With DFT (PBEsol), we obtain for Tl5CuSe8 (P-42m) a formation enthalpy of -0.15 eV per atom. With DFT (PBEsol), we obtain for Li2AsTaO6 (R3) (remark: doubtful: it includes the strain energy of another functional's geometry) a formation enthalpy of -2.12 eV per atom. With MACE-MPA-0 (machine-learned potential), we obtain for γ-CuTi a formation enthalpy of -0.14 eV per atom. In experiments on it, the formation enthalpy is -19.2 kJ/mol, or -0.0995 eV/atom (powder, high-temperature calorimetry). Calculations on sulvanite-type copper tantalum sulfide (P-43m) with TPSS yield a formation enthalpy of -0.54 eV per atom.